First-principles data

| crystal | space group | case | theory | remark | theoretical minimum vertical band gap [eV] | observed |
|---|---|---|---|---|---|---|
| WMoNb$_2$S$_8$ | - | sheet, ε$_{biax}$ = -1% in plane | GGA-PBE | doubtful: the gap is so narrow that the bands may be crossed or inverted | 0.173 | - |
| SiGe | R$\bar{3}$m, rhombohedral | biaxial ε$_∥$ = +1%, (0001) plane | GW (G₀W₀@PBEsol) | - | 1.154 | - |
| orthorhombic AlAgO$_2$ | - | - | HSE06@PBE | - | 2.597 | - |
| Sb2Se2Te | R-3m | +1% biaxial strain in the (0001) plane | HSE | - | 0.381 | - |
| IrBr$_3$ | - | sheet | r²SCAN | - | 2.144 | - |
| ferroelectric orthorhombic ZrO$_2$ | - | - | HSEsol | - | 5.606 | ZrO2 (monoclinic, P21/c): smallest direct gap 5.3 eV (electron energy loss spectroscopy) |
| SiPBr | Ima2, orthorhombic | - | HSE06@PBE | - | 1.946 | - |
| corundum-type In$_2$O$_3$ | R$\bar{3}$c, rhombohedral | biaxial ε$_∥$ = -1%, (11$\bar{2}$0) plane | PBE+D3(BJ) | - | 1.027 | unstrained In2O3 (Ia-3): band gap 2.6 eV |
| TiHfPb$_2$O$_6$ | P4mm, tetragonal | - | r²SCANh | - | 4.004 | - |
| VAlO$_4$ | P$\bar{4}$2$_1$m, tetragonal | - | GW (G₀W₀@PBEsol) | - | 2.234 | - |
| AlIn$_3$P$_4$ | Cm, monoclinic | uniaxial [001] strain of -1.6% | HSE06@PBE | - | 1.815 | AlIn3P4 (alloy, P63mc): band gap 2.05 eV (nanostructure, 300 K, cathodoluminescence) |
| Zr$_2$PbBaO$_6$ | P4/mmm, tetragonal | - | r²SCAN | - | 3.901 | - |
| AlGa$_2$N$_3$ | Cm, monoclinic | - | PBE0@PBE | - | 4.538 | AlGa2N3 (alloy, P63mc): band gap 4.09 eV (film, photoluminescence peak) |
| Hf$_3$CaBa$_2$O$_9$ | P4/mmm, tetragonal | - | RPBE | - | 4.091 | - |
| ZrSrN$_2$ | R$\bar{3}$m, rhombohedral | - | HSE06@PBE | - | 1.798 | - |
| GaLiO$_2$ | I4$_1$/amd, tetragonal | - | HSE06@PBE | - | 4.972 | GaLiO2 (Pna21): band gap 5.6 eV (powder, optical band gap) |